First-principles data

r²SCAN run on Ga3Te4 (C2/m) finished: average distance from the Ga site to its 6 nearest neighbors = 2.967 Å
PBEsol run on V3B4 (Immm) finished: cell volume per atom = 8 A^3/atom [lab value: volume 8.52 Å³/atom (diffraction)]
PBEsol run on HfTi2VO8 (C222) finished: cell volume per atom = 12 A^3/atom
PBEsol+DMFT run on Mn2S3 (R-3c), (0001)-plane biaxial strain: -1.5%, cell clamped out of plane finished: computed energy gap = 0.0 eV
PBEsol run on AgBi2S3Cl (P21/m), (001)-plane biaxial strain: +2%, cell clamped out of plane finished: electron effective mass m* = 0.31 m_0
HSE06+D3 run on C2H12B2N2 (P21/c), at 2 GPa finished: computed energy gap = 7.6 eV
rev-vdW-DF2 run on Zr4SnSe10 (C2/m) finished: mean density of states in a window of roughly ±0.4 eV centred on EF = 0.166 states/eV per atom
r²SCAN run on Mg5Ag6Pb (Immm) finished: cell volume per atom = 19 A^3/atom